DFT results

compound  space group  case  method  result  experimental value
ZnGa2ZrN4  P3m1  spin polarisation off  r2SCAN meta-GGA  theoretical minimum vertical gap between the valence and conduction bands 1.48 eV  -
LaB3C3  Pm-3n  -  HSE06 hybrid DFT  theoretical minimum vertical gap between the valence and conduction bands 2.51 eV; theoretical band-gap energy (incl. SOC) 1.25 eV  -
ZrNbWN5  Pnma  -  r2SCAN meta-GGA  theoretical minimum vertical gap between the valence and conduction bands 1.37 eV  -
Cs6CdTl6Sn6  R-3  -  r2SCAN meta-GGA  theoretical minimum vertical gap between the valence and conduction bands 0.96 eV  -
SrCaMoO5  I4/mmm  -  r2SCAN meta-GGA  theoretical minimum vertical gap between the valence and conduction bands 2.83 eV  -
trippkeite copper(II) metaarsenite  -  -  HSE06+D3  theoretical minimum vertical gap between the valence and conduction bands 3.85 eV; crystal density 4.57 g/cm3; ΔE vs. competing phases 14 meV/atom  density 4.49 g/cm³ (trippkeite, single crystal)
GeW2O7  P2/c  -  r2SCAN+U+rVV10  theoretical minimum vertical gap between the valence and conduction bands 0.50 eV  -
MoAgAsS  P6_3mc  -  HSE06 hybrid DFT  theoretical minimum vertical gap between the valence and conduction bands 1.32 eV  -
CeLu2MgN4  Cmmm  -  HSE06 hybrid DFT  theoretical minimum vertical gap between the valence and conduction bands 1.89 eV  -
InGaS3  Cmc2_1  -  HSE06 hybrid DFT  theoretical minimum vertical gap between the valence and conduction bands 2.91 eV  InGaS3 (P61): band gap 2.73 eV (imaging spectroscopic ellipsometry)
BaCaPd2O5  P2_12_12  -  r2SCAN meta-GGA  theoretical minimum vertical gap between the valence and conduction bands 0.67 eV  -
RbCuS  Cmcm  -  HSE06 hybrid DFT  theoretical minimum vertical gap between the valence and conduction bands 2.68 eV  -
CaY2O4  Fd-3m  -  r2SCANh  theoretical minimum vertical gap between the valence and conduction bands 5.77 eV; theoretical band-gap energy (incl. SOC) 5.66 eV; crystal density 4.25 g/cm3; ΔE vs. competing phases 58 meV/atom  -
S6O18  R-3  -  r2SCAN+D4  theoretical minimum vertical gap between the valence and conduction bands 6.25 eV  -
Ga3VO7  R3m  -  r2SCAN meta-GGA  theoretical minimum vertical gap between the valence and conduction bands 3.74 eV  -
Zn2GaAsN4  I-42m  -  HSE06 hybrid DFT  theoretical minimum vertical gap between the valence and conduction bands 2.62 eV  -
Cu2V2O7  Fdd2  -  r2SCANh  theoretical minimum vertical gap between the valence and conduction bands 2.88 eV; crystal density 4.05 g/cm3; ΔE vs. competing phases 9 meV/atom  density 3.969 g/cm³ (α, single crystal, measured density)
MoSbO4  I4_1md  -  r2SCAN+U  theoretical minimum vertical gap between the valence and conduction bands 0.81 eV  -
NaLaAlMoO6  P4/nmm  -  HSE06 hybrid DFT  theoretical minimum vertical gap between the valence and conduction bands 1.59 eV; crystal density 5.62 g/cm3; ΔE vs. competing phases 65 meV/atom  -
Bi3SbTe6  R-3m  -  r2SCAN+rVV10  theoretical minimum vertical gap between the valence and conduction bands 0.50 eV  -
SiP2O7 (silicon diphosphate)  C2/c  -  HSE06 hybrid DFT  theoretical minimum vertical gap between the valence and conduction bands 8.04 eV  -
Zn2AuInO4  R3m  -  HSE06 hybrid DFT  theoretical minimum vertical gap between the valence and conduction bands 2.29 eV; theoretical band-gap energy (incl. SOC) 0.91 eV  -
Fe3O4 (triiron tetraoxide)  Ama2  -  r2SCAN+U  theoretical minimum vertical gap between the valence and conduction bands 0.64 eV  -
ZrOS  P213  -  HSE06 hybrid DFT  theoretical minimum vertical gap between the valence and conduction bands 4.24 eV  -